First-principles data

- ZnIn<sub>2</sub>Se<sub>4</sub> in R3m, No. 160: SevenNet-0+D3(BJ) (machine-learned potential) cell volume per atom 26.4 A^3/atom [experiment: ZnIn2Se4 (I-4): volume = 26.60 Å³/atom (diffraction)]
- Ba<sub>3</sub>SiS in Imma, No. 74: r2SCAN enthalpy of formation -1.13 eV/atom